Calculated properties

crystal; space group; system; method; remark; result; measured
Sb₂Se₂Te; R3̄m, no. 166; -; PBE+D3(BJ); without LO-TO splitting; top optical phonon 193 cm⁻¹; -
Zr₂CN; R3̄m, no. 166; (0001) plane strained biaxially by +3%, remaining dimensions unchanged; r2SCAN; -; "density of states within about 0.2 eV of the Fermi level 0.256 states/eV per atom; mean Fermi velocity 8.113 10⁵ m/s; energy relative to the unstrained cell 39.65 meV/atom; mean in-plane stress, positive in tension 15.98 GPa"; -
ZrTiTe₄; -; two-dimensional crystal; PBEsol; doubtful; density of states within about 0.2 eV of the Fermi level 0.340 states/eV per atom; -
NiHg4; Im-3m; -; PET-OMat-S (machine-learned potential); -; lowest optical phonon at the zone centre (negative if imaginary) 21.90 cm⁻¹; -
rutile HfO2; P42/mnm; -; RPBE; doubtful: it includes the strain energy of another functional's geometry; energy of formation -3.2 eV per atom; HfO2 (phase not stated): formation enthalpy -1118 kJ/mol (298 K)
AgCuPt; P3m1; -; PET-OMat-S (machine-learned potential); without LO-TO splitting; top optical phonon 213 cm⁻¹; -
W₄Se₇Te; P3m1, no. 156; under biaxial strain of -3.6% in the (0001) plane; PET-MAD-S 1.6+D3(BJ) (machine-learned potential); -; volume 20 Å³ per atom; -
KYHf2O6; I-42m; -; AM05; -; mean electron mass 1.28 electron masses; -
WZ indium(III) phosphide; -; -; GW (G0W0 from PBE); -; calculated band gap 1.1 eV; InP (P63mc): band gap 1.42 eV (nanostructure, 300 K, photoluminescence)
RhAl₃; Pm3̄m, no. 221; uniaxially strained by +2% along [111], zero transverse strain; PET-OMat-S (machine-learned potential); -; lowest optical phonon at the zone centre (negative if imaginary) 90.06 cm⁻¹; -
titanium(IV) sulfide (TiS₂); -; two-dimensional crystal; HSE06; -; calculated band gap 0.8 eV; -
TaNb₃N₄; C2, no. 5; ordered, space group C2, 44% unlike pairs; PBE; -; calculated band gap 0.0 eV; -
barium ditelluride (BaTe₂); I4/mcm, no. 140; under biaxial strain of -1% in the (001) plane; PBEsol; -; volume 37 Å³ per atom; -
InGaSeTe; P-6m2; +3.6% uniaxial strain along [11-20], other dimensions held; PBE+D3(BJ); -; "mean distance to the nearest neighbour 2.655 Å; shortest distance from Se to its first shell of neighbours 2.562 Å; longest distance from Se to its first shell of neighbours 2.598 Å"; -
Cd₂ZnTe₃; Imm2, no. 44; -; HSE06@PBE; -; calculated smallest direct gap 1.626 eV; -
CdTeMoO6; -; sheet, -1.5% uniaxial strain in its plane, at right angles to a shortest lattice vector; PBE0@PBE; -; ionization potential 9.3 eV; -